First-principles data

Tl3PO3S (space group No. 173) by r²SCAN+rVV10 → theoretical band gap 2.7 eV
RbSnIO6 (space group No. 149) by the Bethe-Salpeter equation for an X-ray absorption spectrum (on r²SCAN's bands) → O K-edge XANES first-peak cross section (BSE) 2.134 Mb
TlBiO2 (space group C2/c) by r2SCAN (remark: without LO-TO splitting) → highest-frequency Γ mode without LO–TO splitting 562 cm⁻¹
Zn4GaPS4 (space group I-4) by r²SCAN, averaged at 300 K → ⟨m_h*⟩ 0.92 m₀
YCu2Si2 (space group No. 139) by r2SCAN → electrical resistivity of a square nanowire 8 nm wide at room temperature (r2SCAN) 26.2 uOhm cm
MgSn4Te5 (space group No. 156) by HSE06 → theoretical band gap 1.0 eV
CsRh2PbBi (space group P4/nmm) by r²SCAN, from the Fermi surface → mean plasma frequency 2.73 eV
BeP2O6 (space group I41/a) by r²SCAN, of the electrons alone, at long wavelengths → birefringence Δn 0.005, index of refraction 1.466
zincblende magnesium monosulfide by r2SCAN → cell volume per atom 23 A^3/atom; vs observed: MgS (Fm-3m): volume = 17.61 Å³/atom (diffraction)
PdGaO2 (space group No. 166) by r²SCANh → crystal density 7.73 g cm⁻³
HgZnBe2Te4 (space group I-4) by r²SCAN+rVV10 → enthalpy of formation -0.4 eV per atom
KZnP3O9 (space group No. 188) by HSE06 → theoretical band gap 6.7 eV
Sr2CuO3 (distrontium copper trioxide) (space group No. 71) by r2SCAN → net magnetic moment μ 0.0 Bohr magnetons per atom
Ba2SrNbO5(OH) (space group No. 8) by r2SCAN → enthalpy of formation -2.9 eV per atom
KNi2In9 (space group No. 191) by r2SCAN → enthalpy of formation -0.2 eV per atom
KMoO2(AsO4) (space group No. 70) by r2SCAN → net magnetic moment μ 0.0 Bohr magnetons per atom
KNbB2O6 (space group No. 9) by r²SCAN+rVV10 → crystal density 3.21 g cm⁻³, E_compound − E_competing phases 30 meV per atom, cohesive energy of the solid 6.46 eV per atom
In2TeSe (space group No. 187) by r²SCAN+rVV10 → net magnetic moment μ 0.0 Bohr magnetons per atom
Sc2Cr3O12 (scandium(III) chromate) (space group No. 198) by r2SCAN → clamped-ion dielectric permittivity ε(∞) 3.46, minimum optical vibrational frequency 51 cm⁻¹, highest optical phonon frequency for q → 0 including the nonanalytic term 1055 cm⁻¹, maximum principal refractive index n_max 1.86, max. principal BEC of Sc 6.94 e
caesium silver indium chloride double perovskite (space group No. 225), gap: G0W0 by the Bethe-Salpeter equation (on r²SCAN's bands) → BSE binding energy of the lowest singlet exciton 0.312 eV
TiPN3 (space group Amm2), no spin by r2SCAN → enthalpy of formation -1.0 eV per atom
Cu2BeI4 (space group No. 121) by r2SCAN → clamped-ion dielectric permittivity ε(∞) 4.92
RbTlBr2 (space group No. 225) by r²SCAN+rVV10 → net magnetic moment μ 0.0 Bohr magnetons per atom
Gd2SnO2Br4 (space group P-3m1) by r²SCAN+rVV10 → cell volume per atom 25 A^3/atom